ZnCr2O4 (I41/amd): theory against experiment

### Lattice constant c
| source | value | notes |
|---|---|---|
| lab | 8.317 Å | 6.9 K, synchrotron X-ray powder diffraction |
| DFT-PBEsol | 8.156 Å | calculated |
| DFT-PBE | 8.303 Å | calculated |
| PBE+U | 8.444 Å | calculated |
| DFT-r2SCAN | 8.251 Å | calculated |

### Lattice constant a
| source | value | notes |
|---|---|---|
| lab | 5.889 Å | 6.9 K, synchrotron X-ray powder diffraction |
| lab | 5.888 Å | 5.4 K, synchrotron X-ray powder diffraction |
| DFT-r2SCAN | 5.904 Å | calculated |
| DFT-PBEsol | 5.894 Å | calculated |
| DFT-PBE | 5.967 Å | calculated |
| PBE+U | 6.002 Å | calculated |